crystal; symmetry; case; experiment; theory; remark; result
Cr1 Mo4; I4/m; -; -; rSCAN; -; calculated band gap 0.00 eV
monoclinic silver antimony sulfide; C2/c; under biaxial strain of -2.4% in the (100) plane; -; DFT-PBEsol; -; electron effective mass 0.41 electron masses
Ba3 Ga4 Ge2; C2/m; under biaxial strain of -0.75% in the (001) plane; -; DFT (r2SCAN); doubtful; longest distance from Ba to its first shell of neighbours 3.617 Å
baddeleyite-type titania; -; -; volume 8.68 Å³/atom (diffraction); MACE-MPA-0 (machine-learned potential); -; volume 10.0 Å³ per atom
Hf1 In2 Mg1 N4; P2/m; -; -; PET-MAD-S 1.6 (machine-learned potential); -; "shear modulus (Hill average) 118.7 GPa; Young's modulus (Hill average) 296.7 GPa; Poisson's ratio (Hill average) 0.250; longitudinal speed of sound in a polycrystal 6.430 km/s; transverse speed of sound in a polycrystal 3.712 km/s; elastic Debye temperature 539.3 K"
Co2 Ge3 Hf3 V1; Amm2; -; -; DFT (r2SCAN); -; formation energy -0.57 eV per atom
Hf3Ga2; P4/mbm; +2% biaxial strain in the (001) plane; -; hybrid DFT (HSE06); -; calculated band gap 0.00 eV
MoTlOCl4; C2; -; -; r2SCAN+rVV10; -; largest spin moment on one atom 0.837 μB
K1 Na1 Rb4 Sb2; P-6m2; -; -; optB86b-vdW; -; volume 43.2 Å³ per atom
Br6 I1 Tl1; P-1; -; -; DFT (r2SCAN); -; formation energy -0.46 eV per atom
cubic perovskite BZO; -; initial space group: Pm-3m; band gap 4.97 eV (powder, 295 K, diffuse reflectance); B3LYP; -; calculated band gap 5.11 eV
NbPt; P2/m; +1.12% shear strain between [001] and [010]; -; mBEEF; -; "density of states within about 0.2 eV of the Fermi level 0.500 states/eV per atom; energy relative to the unstrained cell 0.618 meV/atom; shear stress 1.114 GPa"
Hf2 Mo9 Ti1; Immm; -; -; hybrid DFT (HSE06); -; volume 16.2 Å³ per atom
LaCoIr; Imma; at 10 GPa; -; r2SCAN+SOC; -; volume 16.5 Å³ per atom
Ba4 Sn1; I4/m; -; -; DFT (r2SCAN); -; "density of states within about 0.2 eV of the Fermi level 0.887 states/eV per atom; shear modulus (Hill average) 5.99 GPa; Young's modulus (Hill average) 15.26 GPa; elastic constant C11 12.93 GPa; elastic constant C12 8.20 GPa; elastic constant C13 8.50 GPa"
C₆H₉N₃S₂; P2₁; under biaxial strain of +1.5% in the (001) plane; -; rVV10; -; calculated band gap 1.75 eV
Br5 Cs2 Li2 Na1; P1; ordered variant in P1; -; hybrid DFT (HSE06); -; calculated band gap 5.55 eV
Ca1 Mg2 Ni1 Se4; Fmmm; -; -; MACE-MPA-0 (machine-learned potential); -; volume 21.1 Å³ per atom
Ca1 Se2 Y1; P4/mmm; -; -; SevenNet-l3i5 (machine-learned potential); -; "shear modulus (Hill average) 26.04 GPa; Young's modulus (Hill average) 68.00 GPa; energy relative to the R-3m structure 15.38 meV/atom; Poisson's ratio (Hill average) 0.306; longitudinal speed of sound in a polycrystal 4.415 km/s; transverse speed of sound in a polycrystal 2.334 km/s"
Pd5Pt; P-62m; -; -; DFT (r2SCAN); -; lowest optical phonon at the zone centre (negative if imaginary) 56.13 cm⁻¹
Al1 Au1 Se4 Si1; I-4; -; -; SevenNet-0 (machine-learned potential); -; formation energy -0.48 eV per atom
Sn1 Te8 Ti1 Zr2; C2/m; under biaxial strain of -1.5% in the (001) plane; -; r2SCAN+D3(BJ); -; "longest distance from Ti to its first shell of neighbours 2.828 Å; strain normal to the (001) plane 1.889 %"
RaAgSF; P4/nmm; +3% uniaxial strain along [001]; -; DFT-PBEsol; -; electron effective mass 0.25 electron masses
Co1 Ir1 Ti4; P4/mmm; +1.2% shear, axes [100] and [001]; -; DFT-PBEsol; -; "density of states within about 0.2 eV of the Fermi level 0.626 states/eV per atom; spin polarisation near the Fermi level 2.10 %; energy relative to the unstrained cell 0.580 meV/atom; shear stress 1.087 GPa"